We ran LDA (VWN) on Rh2O3(II)-type indium oxide (remark: doubtful: it includes the strain energy of another functional's geometry) and found that its E − E(Ia-3) is 35.32 meV per atom.
When cubic perovskite LaScO3 [Pm-3m] is calculated with DFT (PBEsol), the V/N is 13 Å³ per atom. Experimentally, LaScO3 (Pnma) has a volume of 13.31 Å³/atom (diffraction).
We ran DFT (PBE) on NbW3 [P4/mmm] (+4.5% shear strain between [100] and [001]) and found that its D(E) averaged from about 0.2 eV below to about 0.2 eV above EF is 0.390 states/eV per atom and its ⟨vF⟩ is 7.902 10⁵ m/s.
We ran PET-MAD-S 1.6 (machine-learned potential) on Ti9Nb [P-6m2] (+3% uniaxial strain along [0001]) and found that its V/N is 18 Å³ per atom.